Calculated properties

Calculations on monoclinic Cu7Ni [C2/m, #12] with GGA-PBE (remark: doubtful: it includes the strain energy of another functional's geometry) yield a ΔE_f of 0.02 eV per atom.

With DFT-LDA, we obtain for tetragonal Ru2SrPbO6 [P4mm, #99] a density of states N(E) averaged over approximately E_F ± 0.2 eV of 0.697 states/eV per atom, a near-E_F spin polarization of 10.38 % and a largest on-site spin moment of 0.949 μB.

Calculations on hexagonal titanium monosulfide [P-6m2, #187] (-1% [0001] uniaxial strain) with GGA-PBEsol yield an a-axis length of 3.231 angstrom, a unit-cell parameter c of 3.154 angstrom, a density of 4.654 g/cm^3, an average nearest-neighbor distance of 2.443 angstrom, a shortest center-to-vertex distance in the S coordination polyhedron of 2.443 angstrom and a longest S bond length in the first coordination shell of 2.443 angstrom. When unstrained TiS (P-6m2) is measured, a = 3.287, c = 3.21 Å (powder). When unstrained TiS (rhombohedral, high temperature form) is measured, the density is 4.5 g/cm³.

With PET-OMat-S (machine-learned potential), we obtain for TiMoCo2 [Cmmm] a K_0 of 203 GPa.

With SevenNet-l3i5 (machine-learned potential), we obtain for rhombohedral YSbTeSe [R3m, #160] a frequency of the lowest Γ-point optical mode (negative values denote imaginary frequencies) of 36.61 1/cm.

With WC, we obtain for orthorhombic VTi2TaSi4 [Pmmm, #47] (in the ZrTi2VSi4 lattice) a calculated band gap of 0.00 eV.

Calculations on hcp ruthenium (+2.25% (10-10) biaxial strain) with GGA-PBEsol yield a volume per atom of 13.7 Å³/atom. Experimentally, unstrained Ru (P63/mmc) has a volume of 13.55 Å³/atom (diffraction).

Calculations on 10H-silicon carbide [P3m1, #156] (uniaxial [0001] strain of +2%, laterally clamped) with GGA-PBEsol yield a calculated band gap of 1.82 eV. In the lab, unstrained SiC (phase not stated) shows a band gap of 3.23 eV (one of several polytypes).

Calculations on monoclinic H2CdSiO4 [Pm, #6] with MACE-MPA-0 (machine-learned potential) yield a volume per atom of 8.6 Å³/atom.

Calculations on monoclinic Ti2ZrHfSi4 [Pm, #6] with GGA-PBE yield a density of states N(E) averaged over approximately E_F ± 0.2 eV of 0.290 states/eV per atom.

With r2SCAN+rVV10, we obtain for hexagonal InGaN2 [P-62m, #189] a density of 5.216 g/cm^3, an average nearest-neighbor distance of 1.896 angstrom, an a-axis length of 5.839 angstrom, a unit-cell parameter c of 6.874 angstrom and an avg. NN distance at the In site (3 neighbors) of 2.045 angstrom.

Calculations on Sn2GeC [P-4m2] with vdW-DF2 yield a frequency of the lowest Γ-point optical mode (negative values denote imaginary frequencies) of 68.34 1/cm.

Calculations on γ-gallium selenide with vdW-DF-cx (remark: without LO-TO splitting) yield an ω_max(Γ) of 304 1/cm. Experiment gives GaSe (R3m) a highest zone-centre phonon of 307.4 cm⁻¹ (γ, single crystal, 298 K, A1 mode, Raman scattering).

With PET-MAD-S 1.6+D3(BJ) (machine-learned potential), we obtain for orthorhombic potassium nitrate [Pmmn, #59] (initial space group P21/c) a relative total energy (Pnma phase taken as zero) of 7.60 meV atom⁻¹.

With PET-OMat-S (machine-learned potential), we obtain for LiMgAs [P4/nmm] a C44 of 48.13 GPa.

Calculations on orthorhombic SbNbTe4 [Cmmm, #65] with GGA-PBEsol yield a volume per atom of 32.5 Å³/atom.

Calculations on cubic GaBi [Fm-3m, #225] with GGA-PBE (remark: without LO-TO splitting) yield an ω_max(Γ) of 105 1/cm.

Calculations on chalcopyrite magnesium silicon arsenide with SevenNet-l3i5 (machine-learned potential) yield a frequency of the lowest Γ-point optical mode (negative values denote imaginary frequencies) of 71.66 1/cm.

With MACE-MPA-0 (machine-learned potential), we obtain for tetragonal aluminum niobate [P-4m2, #115] a C11 of 332.0 GPa, a C12 of 256.9 GPa, a C13 of 78.17 GPa, a C33 of 265.1 GPa and a C44 of -423.8 GPa.

Calculations on Ga2S2Te [I41md] (+1.6% biaxial strain in the (001) plane) with GGA-PBEsol yield an electron effective mass of 0.40 m0.

Calculations on Si2N2O [Cmc21] (+2% uniaxial strain along [100]) with PET-MAD-S 1.6+D3(BJ) (machine-learned potential) yield a frequency of the lowest Γ-point optical mode (negative values denote imaginary frequencies) of 187.6 1/cm.

Calculations on YCd2 [P6/mmm] (+3% biaxial strain in the (11-20) plane) with GGA-PBE yield a volume per atom of 25.6 Å³/atom. When unstrained YCd2 (P-3m1) is measured, the volume is 24.09 Å³/atom (diffraction).

With GGA-PBE, we obtain for hexagonal AuIrMn6 [P-6m2, #187] a density of 12.31 g/cm^3, an average nearest-neighbor distance of 2.439 angstrom, an a-axis length of 5.247 angstrom, a unit-cell parameter c of 4.067 angstrom and an avg. NN distance at the Au site (12 neighbors) of 2.629 angstrom.

With GGA-PBEsol, we obtain for monoclinic V3NbO8 [Cm, #8] (non-spin-polarized) an a-axis length of 12.14 angstrom, a b lattice parameter of 3.729 angstrom, a unit-cell parameter c of 6.423 angstrom, a density of 4.526 g/cm^3 and an average nearest-neighbor distance of 1.829 angstrom.

With GGA-PBEsol, we obtain for a sheet of Hf3VSe8 (remark: doubtful) a ΔE_f of -1.10 eV per atom.

Calculations on trigonal InAl5N6 [P31m, #157] (-3% (0001) biaxial strain) with PET-OMAD-S (machine-learned potential) yield a volume per atom of 10.7 Å³/atom.

With EAM (force field), we obtain for Zr4Mo5Fe3 [C2/m] (+2% uniaxial strain along [010]) a volume per atom of 16.6 Å³/atom.

Calculations on cubic perovskite barium zirconate (uniaxial [111] strain of +2%, laterally clamped) with rigid-ion Morse (force field) yield a strain energy of 5.196 meV atom⁻¹ and a σ (uniaxial, tension positive) of 5.545 GPa.

Calculations on rhombohedral GaInAs2 [R-3m, #166] (in the InGaSb2 lattice) with GGA-PBE (remark: doubtful) yield a mean Fermi velocity ⟨v_F⟩ of 6.148 10⁵ m/s.

With GGA-PBEsol, we obtain for Si4C3Ge [Pm] (+1% biaxial strain in the (001) plane) a longest Si bond length in the first coordination shell of 2.291 angstrom and a (001) out-of-plane strain of -0.700 %.

With PET-OMAD-S (machine-learned potential), we obtain for a 2D sheet of BiInSTe2 a ΔE_f of -0.24 eV per atom.

Calculations on orthorhombic Sn3SiO8 [Pmmm, #47] (-2% (010) biaxial strain) with PET-OMat-S (machine-learned potential) yield a strain energy of 14.14 meV atom⁻¹ and a mean in-plane stress σ_∥ (positive = tensile) of -10.30 GPa.